* Al2BPAs2 (P3m1), at 6 GPa: r2SCAN meta-GGA a 3.671 Å, c 9.254 Å, mass density 3.776 g/cm^3, avg. NN distance r$_{NN}$ 2.213 Å, minimum first-shell coordination distance d$_{min}$ of P 2.196 Å, distance from phosphorus to the furthest atom in its first coordination sphere 2.320 Å
* Hf$_{6}$PtAl$_{2}$ (P$\bar{6}$2m), 4 GPa: r2SCAN meta-GGA a 7.846 Å, c 3.302 Å, mass density 12.46 g/cm^3, avg. NN distance r$_{NN}$ 2.806 Å, minimum first-shell coordination distance d$_{min}$ of Pt 2.677 Å, distance from platinum to the furthest atom in its first coordination sphere 2.677 Å [experimental value: Hf6PtAl2 (P-62m) at ambient pressure: a = 7.905, c = 3.344 Å (polycrystal, X-ray powder diffraction)]
* HfCuGaAl (Pmmm): r2SCAN meta-GGA a 3.918 Å, unit cell dimension b 3.948 Å, c 4.057 Å, mass density 8.962 g/cm^3, avg. NN distance r$_{NN}$ 2.781 Å
* CdZn$_{7}$S$_{7}$Se (P3m1): r2SCAN meta-GGA a 3.859 Å, c 25.52 Å, mass density 4.405 g/cm^3, avg. NN distance r$_{NN}$ 2.354 Å
* hafnium(IV) telluride (P6$_{3}$mc), 6 GPa: r2SCAN+D3(BJ) a 3.810 Å, c 12.87 Å, mass density 8.906 g/cm^3, avg. NN distance r$_{NN}$ 2.826 Å, minimum first-shell coordination distance d$_{min}$ of Hf 2.822 Å, distance from hafnium to the furthest atom in its first coordination sphere 2.834 Å
* HfTa$_{2}$Ge$_{2}$Si$_{4}$ (C222): r2SCAN meta-GGA a 4.893 Å, unit cell dimension b 8.444 Å, c 6.710 Å, mass density 9.560 g/cm^3, avg. NN distance r$_{NN}$ 2.591 Å
* H4SnNCl3 (R3): HSE06+D3 a 7.349 Å, c 11.63 Å, mass density 2.227 g/cm^3, avg. NN distance r$_{NN}$ 1.596 Å, minimum first-shell coordination distance d$_{min}$ of Cl 2.222 Å, distance from chlorine to the furthest atom in its first coordination sphere 2.222 Å
* LaYAg2 (Fm-3m): r2SCAN meta-GGA a 7.459 Å, mass density 7.100 g/cm^3, avg. NN distance r$_{NN}$ 3.230 Å
* B2 RuTi (Pm$\bar{3}$m): DFT (PBEsol) a 3.044 Å, mass density 8.771 g/cm^3, avg. NN distance r$_{NN}$ 2.636 Å, average distance between Ru and its 8 nearest neighbours 2.636 Å [experimental value: a = 3.06 Å (CsCl type)]
* Ba$_{2}$Sr$_{3}$Pd (Immm), (001)-plane biaxial strain: -1.6%: r2SCAN meta-GGA a 4.430 Å, unit cell dimension b 5.950 Å, c 22.77 Å, mass density 3.562 g/cm^3, avg. NN distance r$_{NN}$ 3.471 Å, minimum first-shell coordination distance d$_{min}$ of Ba 4.401 Å
* InGaNAs (R3m): r2SCAN meta-GGA a 3.742 Å, c 37.76 Å, mass density 5.951 g/cm^3, avg. NN distance r$_{NN}$ 2.196 Å
* GaB$_{2}$NAs$_{2}$ (P3m1), 3 GPa: HSE06 hybrid DFT a 3.297 Å, c 8.139 Å, mass density 5.530 g/cm^3, avg. NN distance r$_{NN}$ 1.870 Å, minimum first-shell coordination distance d$_{min}$ of N 1.557 Å, distance from nitrogen to the furthest atom in its first coordination sphere 1.557 Å